DFT (r2SCAN) run on In6 Sc5 Ti1 [No. 71] finished: volume = 21.8 Å3/atom
DFT (PBEsol) run on Cr2 P4 Rh1 Ru1 [No. 6] (remark: not the ground state) finished: volume = 12.6 Å3/atom
hybrid DFT (HSE06) run on Ba2 H2 Se1 [No. 164] finished: volume = 27.3 Å3/atom
DFT (PBEsol) run on Au4 Cu2 Li1 Zn2 [No. 12] finished: volume = 14.5 Å3/atom
DFT (PBEsol) run on Cu2 Ge1 Te3 [No. 44] finished: volume = 26.2 Å3/atom
DFT (r2SCAN) run on La1 O3 Ti1 [No. 12] finished: volume = 15.1 Å3/atom [experiment: La1 O3 Ti1 (Pm-3m): volume = 12.05 Å³/atom (diffraction)]
DFT-LDA run on MgIrLiZn [F222] finished: volume = 13.5 Å3/atom
DFT (PBEsol) run on In6NP4As [R3] finished: volume = 23.7 Å3/atom
MACE-MPA-0 (machine-learned potential) run on Al5 Co4 Pd1 [No. 123] finished: volume = 12.1 Å3/atom
DFT (PBEsol) run on PtBi2Se [R-3m] finished: volume = 24.7 Å3/atom
DFT (PBEsol) run on Ag2ZnSiO4 [Pc] finished: volume = 12.8 Å3/atom [experiment: volume = 12.98 Å³/atom (diffraction)]
DFT (r2SCAN) run on Ga1 Ge1 O3 [No. 162] finished: volume = 12.5 Å3/atom
EAM (force field) run on Co2 Cu2 Ni1 Pt3 [No. 2] finished: volume = 12.3 Å3/atom
SevenNet-l3i5 (machine-learned potential) run on Pd8 Sn1 [No. 139] finished: volume = 16.0 Å3/atom
DFT (r2SCAN) run on La2P2SeS [Pnma] finished: volume = 24.3 Å3/atom
PET-OMat-S (machine-learned potential) run on Bi2 La3 Se1 [No. 164] finished: volume = 34.0 Å3/atom
PET-OMAD-S (machine-learned potential) run on Y8Al [I4/mmm] finished: volume = 28.9 Å3/atom
MEAM (force field) run on Co1 Fe1 Ni1 [No. 62] finished: volume = 11.4 Å3/atom
hybrid DFT (HSE06) run on Ag1 Cd1 Cu1 S2 Si1 Te2 [No. 5] finished: volume = 25.2 Å3/atom
hybrid DFT (HSE06) run on As2 Li4 Sr1 [No. 166] finished: volume = 19.1 Å3/atom
SevenNet-l3i5 (machine-learned potential) run on Br3 F4 I1 Rb4 [No. 38] finished: volume = 29.1 Å3/atom
rev-vdW-DF2 run on NaLi2Rh3S6 [R-3] finished: volume = 16.5 Å3/atom
DFT (PBEsol) run on Ba1 Cu1 O1 S1 [No. 47] finished: volume = 19.5 Å3/atom
DFT (r2SCAN) run on WNiSi [Pnma] finished: volume = 12.5 Å3/atom
MACE-MPA-0 (machine-learned potential) run on Co1 Cr1 Ir2 [No. 123] finished: volume = 13.1 Å3/atom
DFT (PBEsol) run on Mg3 O8 Zn5 [No. 6] finished: volume = 11.9 Å3/atom
r2SCAN+D3(BJ) run on Mo1 S3 Se1 Ta1 [No. 8] finished: volume = 19.1 Å3/atom
MACE-MPA-0 (machine-learned potential) run on In2 Nb1 O8 V1 [No. 82] finished: volume = 11.7 Å3/atom
DFT-LDA run on Al1 Ni2 Si3 Ta1 Ti1 [No. 25] finished: volume = 13.0 Å3/atom
DFT (PBEsol) run on Al1 As2 Ga1 In4 Sb4 [No. 21] finished: volume = 24.0 Å3/atom
PET-OMat-S (machine-learned potential) run on Cu1 In4 Pd1 [No. 123] finished: volume = 22.2 Å3/atom
MACE-MPA-0+D3(BJ) (machine-learned potential) run on Cl6 K1 Rb1 Zr1 [No. 82] finished: volume = 29.2 Å3/atom